Computed values

r2SCAN+rVV10 predicts that polar orthorhombic (Pca21) ZrO2 with Cd on 9.38% of the cation sites and compensating vacancies on 4.69% of the O sites (stress-free, one quasi-random Zr29Cd3O61 cell, single domain, axis 1 the long one and 3 along the polarization as counted from fluorite) (remark: the polar phase is strongly distorted) has a clamped-ion e33 of 0.47 C m⁻², an ion-relaxation contribution to e33 of 0.34 C m⁻² and a clamped-ion elastic stiffness constant c33 of 415 GPa.
ωB97M-V/SMD//B3LYP-D4 with 12 explicit outer waters plus a DLPNO-CCSD(T) correction found without them gives the 1:1 reaction of aqueous [MoO₂(PO₄)(OH)(H₂O)]²⁻ with dissolved H₃PO₄ yielding [MoO₂(HPO₄)(H₂PO₄)(OH)(H₂O)]²⁻ (ligand, in any protonation state: phosphate) (remark: not checked against measurements, and ωB97M-V/SMD's mean absolute error on binding constants is 1.8 log units) a log10 equilibrium constant (25 °C) of 5.3.
binary-encounter-Bethe (BEB) theory on Hartree-Fock orbitals with an ωB97M-V threshold predicts that gaseous AlF3(C2H4) (name: (ethylene)trifluoroaluminium) (remark: not checked against measurements) has a Maxwell-averaged electron ionisation rate coefficient ⟨σv⟩ at T_e = 2 eV of 3.6e-17 m³/s, a Maxwell-averaged electron ionisation rate coefficient ⟨σv⟩ at T_e = 3 eV of 5.1e-16 m³/s, a Maxwell-averaged electron ionisation rate coefficient ⟨σv⟩ at T_e = 5 eV of 5.4e-15 m³/s and a Maxwell-averaged electron ionisation rate coefficient ⟨σv⟩ at T_e = 10 eV of 4.1e-14 m³/s.
r2SCAN + defect scattering theory predicts that Co on Al's site in CuAl [C2/m] (the 4i Al site whose nearest neighbor is Cu at 2.50 Å, cell with β = 125°) (remark: not checked against measurements; the functionals differ widely) has a direction-averaged residual resistivity per atomic percent in the dilute limit of 5.76 μΩ cm per at.%, an a-axis residual resistivity per atomic percent in the dilute limit of 6.28 μΩ cm per at.%, a residual resistivity increase per at.% of defects along [010], dilute limit of 5.65 μΩ cm per at.% and an out-of-plane (c-axis) residual resistivity per at.%, dilute limit of 5.06 μΩ cm per at.%.
RPBE on r2SCAN geometries predicts that the recoil ejection of H from the surface of H/Ru(0001) at a coverage of 5.3 atoms/nm² (topmost H, bonded to 3 Ru atoms of the slab, initial velocity along the outward normal, 0.76 nm² supercell, T = 0 K) (remark: the same calculation in r2SCAN missed its lab check on differences between elements' cohesive energies) has an energy required to fully detach neutral H without re-optimisation of any atomic positions of 2.67 eV.
HSE06 hybrid DFT gives the complex formed by substitutional carbon on the sulfur site and a hydrogen interstitial defect in 2H-molybdenum disulphide (2H polytype, at the measured lattice, charge -1, C3v symmetry, local vibrational mode: the highest of 5, mainly a stretch of C-H) a ν_harm of 3131 cm^-1.
a collision-limit estimate on PBE0-D3(BJ) with Lindemann falloff gives the gas-phase reaction Al(acac)(CH3)2 → Al(CH3)2 + acac (acac: acetylacetonate) (remark: not checked against measurements) a lg(k_upper / s⁻¹) at 300 °C, 100 Pa of N₂ of -29.9.
r2SCAN+rVV10 gives an adsorbed rhodium cluster of 5 atoms on clean distorted cubic TaN(100) (most stable cluster geometry obtained, surface reaction not included) (remark: this method missed its lab check; a larger cell may hold a lower, longer shape; rests on an intact structure that is metastable against reacting with the surface; the slab's magnetism may be an artefact; a soft, vacancy-free slab, unlike the real crystal) an island binding energy per atom with respect to well-separated adatoms (> 0 if bound) of 0.43 eV, an energy cost of splitting off one atom as an isolated adatom of 0.76 eV, an E_f/atom, referenced to the bulk metal of 0.88 eV, an average binding energy per atom of the supported cluster, free-atom reference (positive = bound) of 4.91 eV and an E_frag (3 + 2 atoms, fragments adsorbed) of 1.28 eV.
ωB97X-D3(BJ) gives gaseous MoOFCl⁺ (doublet, cation of: chlorofluorooxomolybdenum) a zero point energy (ZPE) of 0.190 eV.
HSE06 on r2SCAN geometries predicts that an In atom (neighbours O at 2.13, 2.15, 2.15, 2.18, 2.25 and 2.35 Å; nearest metal Ga at 3.07 Å; 4.85 Å from the defect) at an O vacancy (charge +1; the missing O was bonded to 2 In and 1 Ga; nearest metals Ga at 1.7 Å, In at 2.0 Å, In at 2.3 Å, Ga at 3.4 Å and Ga at 3.4 Å) in a-InGaO (In:Ga = 1:2) (remark: not checked against measurements; a learned potential made the glass; this method's Ga and In couplings were 30 to 70% too small in two measured radicals; the isotropic part lacks core polarization; this form is never the stable one in HSE06) has an A_iso(¹¹⁵In) of 107 MHz, a weakest principal hyperfine coupling to the indium-115 nucleus of 102 MHz, an intermediate-magnitude principal value of the ¹¹⁵In hyperfine tensor of 103 MHz and a principal ¹¹⁵In hyperfine coupling constant of greatest magnitude of 117 MHz.
GGA-PBEsol predicts that rutile TiO₂ (epitaxial (111) film fully strained on a WO₂ substrate, C2/c phase, parent rutile axes a ≤ b) (remark: not checked against measurements) has a unit-cell dimension a of 4.748 Å, a b-axis length of 4.748 Å, a c of 2.918 Å, a formula unit volume V_fu of 32.83 Å3 and a maximum absolute deviation of the lattice angles α, β, γ from 90° of 3.5 degrees.
B2GP-PLYP-D3(BJ)//ωB97X-D3(BJ) predicts that gaseous IrO2I2⁻ (singlet, anion of: diiododioxoiridium) has an electronic energy difference (triplet minus singlet) of 1.33 eV.
r2SCAN+rVV10 gives a wurtzite Al₀.₆₇Sc₀.₃₃N(0001) capacitor with short-circuited Pt(110) electrodes (8 cation layers, cation-ordered alloy with the minority species in zigzag chains, face-centered cubic Pt strained into lattice match with the film, sharp-interface monodomain model, layers indexed from the interface at the tail of P) (remark: not checked against measurements; the electrode is strained by up to 6.5%) a DOS at the Fermi level in cation layer 1 of 0.026 per eV per cation, a DOS at the Fermi level in cation layer 2 of 0.0044 per eV per cation, a DOS at the Fermi level in cation layer 3 of 0.00047 per eV per cation, a DOS at the Fermi level in cation layer 4 of 0.00012 per eV per cation, a DOS at the Fermi level in cation layer 5 of 0.00023 per eV per cation and a DOS at the Fermi level in cation layer 6 of 0.0011 per eV per cation.
ωB97M-V//ωB97X-D3(BJ) predicts that the gas-phase dissociation Ge(OMe)2⁺ (rearranged) → Ge(OMe) + OCH3⁺ (rearranged) (remark: not checked against measurements) has a dissociation energy at 0 K of 2.21 eV.
r2SCAN meta-GGA gives an O atom (bonded to 3 In; to 3 In and 1 Ga without the defect; 3.17 Å from the defect) at an O vacancy holding one H (charge +1; as H on metal; the missing O was bonded to 3 In and 1 Zn; nearest metals In at 1.9 Å, In at 2.5 Å, In at 2.5 Å, Zn at 2.6 Å and In at 3.3 Å) in amorphous In-Ga-Zn-O (In:Ga:Zn = 5:1:3) (remark: such values missed their lab check; a learned potential made the glass; includes a lasting rearrangement of the glass) a ¹⁷O quadrupolar coupling constant C_Q of 3.36 MHz and an EFG asymmetry parameter η of 0.55.
rev-vdW-DF2 gives α-molybdenum(II) chloride a volume per atom of 24.9 Å³/atom. When it is measured, the volume is 24.79 Å³/atom (diffraction).